[r2SCAN] Sn4NiIr (space group No. 123): calculated energy gap = 0.00 eV
[HSE06] Zn2CdS3 (space group No. 9), (010) facet, d_slab = 17.6 Å: calculated energy gap = 3.00 eV
[DD-RSH-CAM] Ag3K3SbAs (space group No. 160): calculated energy gap = 2.10 eV
[HSE06] BaSi2 (space group No. 191), (10-11) facet, d_slab = 8.7 Å: calculated energy gap = 0.00 eV; vs observed: bulk BaSi2 (Pnma): band gap = 1.24 eV (diffuse reflectance)
[PBEsol+DMFT] Co3AgCu3 (space group Cm): calculated energy gap = 0.00 eV
[rSCAN] SnS2, 2D form: calculated energy gap = 1.97 eV
[HSE06] WB, (100) film, about 10 Å thick, with Mo for the outermost W: calculated energy gap = 0.00 eV
[HISS] Hf2N2Se (space group No. 71), (010) facet, d_slab = 12.3 Å: calculated energy gap = 3.62 eV
[HSE06+D3(BJ)] WNbS2Se2 (space group No. 12), 2D form, 2 layers thick: calculated energy gap = 0.00 eV
[HSE06] ReUB4 (space group No. 65), (010) facet, d_slab = 13.9 Å: calculated energy gap = 0.00 eV
[HSE06] Pb3Mg2Se3Te2 (space group No. 44): calculated energy gap = 1.33 eV
[HISS+SOC] Cd4S3Te (space group No. 8), (010) facet, d_slab = 6.4 Å: calculated energy gap = 2.96 eV
[r2SCAN] Y2Ba2O5 (space group No. 12): calculated energy gap = 3.34 eV
[HISS] SnTeS4 (space group No. 31), 2D form, 3 layers thick: calculated energy gap = 1.51 eV
[HSE06] TiZr3As4 (space group No. 156), (11-20) facet, d_slab = 3.7 Å: calculated energy gap = 0.00 eV
[PBEsol+DMFT] Au4Nb (space group No. 87), (101) facet, d_slab = 10.5 Å: calculated energy gap = 0.00 eV